Calculated properties

[HSE06] K2ZnGeS4 (P4_2/nnm): computed band-gap energy = 2.51 eV
[r2SCAN with independent particles and HSE06's gap, at 589 nm] CuN3 (copper nitride) (I4_1/amd): birefringence at 589 nm (if below the direct band gap) = 1.240, refractive index at 589 nm (for photon energies below the direct gap) = 2.56
[r²SCAN] TlCuSe (thallium copper selenide) (P4/nmm): high-frequency dielectric constant = 14.29, min. optical phonon freq. (Γ point) = 14 cm^-1, maximum zone-center phonon frequency with LO-TO splitting = 165 cm^-1, mean polar phonon frequency = 60 cm^-1
[r²SCAN] Co2Ir7C (cobalt iridium carbide) (P-3m1): crystallographic density Dx = 19.46 g/cm³, decomposition energy (negative if stable) = 119 meV per atom, cohesive energy of the solid = 6.57 eV atom⁻¹, DOS(EF) = 0.85 per eV per atom
[phonons alone in r2SCAN, at 300 K] MnP-type PdSi (Pnma): electronic mean free path ℓ at T = 300 K calculated with r²SCAN = 9.6 nm
[r2SCAN+rVV10] BaH2SI2 (Pnma): incompressibility = 17 GPa
[r²SCAN] NaBa2AgH6 (P4/mmm): formation enthalpy = -0.40 eV atom⁻¹
[HSE06] tetragonal β-Bi2O3: computed band-gap energy = 2.68 eV [observed: optical gap = 2.27 eV (from a Tauc plot for an indirect gap, at an unstated temperature, by diffuse reflectance, on a powder)]
[HSE06] IrPS (P2_13): computed smallest direct gap = 3.21 eV, bandgap calculated with spin–orbit coupling (SOC) = 2.62 eV, crystallographic density Dx = 9.46 g/cm³, decomposition energy (negative if stable) = 13 meV per atom [observed: IrPS (pyrite type): density = 9.4 g/cm³ (298 K, X-ray density)]
[r2SCAN+rVV10] TlPb2BiTe4 (thallium lead bismuth telluride) (Cmmm): crystallographic density Dx = 8.09 g/cm³, decomposition energy (negative if stable) = 2 meV per atom, cohesive energy of the solid = 3.06 eV atom⁻¹
[r2SCAN+rVV10] Cu2AgAu7AlO2 (P3m1): max. eigenvalue of the ωp tensor = 7.89 eV, ħω_p,max − ħω_p,min = 7.22 eV
[r2SCAN+rVV10] KNaCl2 (potassium sodium chloride) (P4/mmm): magnetic moment per atom = 0.00 μ_B/atom